{"compound": "trigonal ordered AlSe0.75S0.25", "space_group": "P3m1", "system": "-0.8% isotropic strain within the (0001) plane", "method": "HSE06@PBE", "computed band gap Eg [eV]": 2.0}
{"compound": "ordered In0.75Ga0.25Se", "system": "two-dimensional (2D) nanosheet", "method": "DFT-PBEsol", "remark": "doubtful", "CBM depth below vacuum [eV]": 4.3}
{"compound": "rhombohedral BaTiO3", "system": "-3.6% uniaxial deformation along [1-100]", "method": "DFT-PBE", "lattice parameter a [Å]": 5.624, "lattice parameter c [Å]": 7.145, "D_calc [g/cm³]": 5.783, "mean NN distance [Å]": 2.050, "shortest O nearest-neighbour distance [Å]": 1.850, "maximum first-shell O–neighbour separation r_max [Å]": 1.936, "expt.": "unstrained BaTiO3 (P4mm): density 6.017 g/cm³ (theoretical (fully dense) density); unstrained BaTiO3 (R3m): a = 5.654, c = 6.954 Å (diffraction)"}
{"compound": "Zn5Se2Te3", "space_group": "I-4m2", "method": "PET-OMAD-S+D3(BJ) (machine-learned potential)", "ΔHf [eV/atom]": -0.4}
{"compound": "orthorhombic HfMoN2", "space_group": "Pmm2", "method": "SevenNet-0 (machine-learned potential)", "remark": "without LO-TO splitting", "ω_max(Γ) [1/cm]": 579}
{"compound": "trigonal Hf2Si6C5Ge3", "space_group": "P3m1", "method": "DFT (LDA)", "density of electronic states g(E) within roughly 0.4 eV on either side of the Fermi level [states/eV per atom]": 0.236}
{"compound": "cubic NaGe", "space_group": "Fd-3m", "method": "DFT-PBE", "ΔHf [eV/atom]": 0.0}
{"compound": "CdI2-type MgCl2", "method": "PBE+rVV10L", "bulk modulus [GPa]": 17}
{"compound": "rhombohedral NaNbO3", "space_group": "R3m", "system": "under biaxial strain of +1.5% in the (0001) plane, other dimensions fixed", "method": "GW (G0W0@PBE)", "computed band gap Eg [eV]": 4.0, "expt.": "unstrained NaNbO3 (Pbcm): band gap 3.4 eV (photoconductivity)"}
{"compound": "orthorhombic Hf2ZrNbO8", "space_group": "Amm2", "method": "SevenNet-l3i5 (machine-learned potential)", "bulk modulus [GPa]": 167}
{"compound": "SiGe", "space_group": "Pmma", "system": "-2.4% uniaxial strain along [001]", "method": "DFT-PBE", "remark": "without LO-TO splitting", "ω_max(Γ) [1/cm]": 472, "expt.": "Si0.5Ge0.5 (diamond-type random alloy, Fd-3m): highest zone-centre phonon 490 cm⁻¹ (film, 300 K, Raman scattering)"}
{"compound": "orthorhombic ordered In0.5Ga0.5P0.5Sb0.5", "space_group": "Pmm2", "system": "-2.4% isotropic strain within the (001) plane", "method": "DFT-PBEsol", "lowest zone-center optical phonon frequency (negative if imaginary) [1/cm]": 45.10}
{"compound": "monoclinic ZrS3", "space_group": "P21/m", "method": "rVV10", "remark": "without LO-TO splitting", "ω_max(Γ) [1/cm]": 499, "expt.": "highest zone-centre phonon 530 cm⁻¹ (Raman)"}
{"compound": "tetragonal Hf4CN2", "space_group": "I-4m2", "system": "-1.5% uniaxial deformation along [110]", "method": "DFT-r2SCAN", "V/N [Å³ per atom]": 13}
{"compound": "SnSe", "space_group": "P63/mmc", "method": "DFT-PBE", "avg. Fermi velocity vF [10⁵ m/s]": 5.845}
{"compound": "monoclinic Al5BN3P3", "space_group": "Cm", "system": "3 GPa", "method": "DFT-PBEsol", "V/N [Å³ per atom]": 13}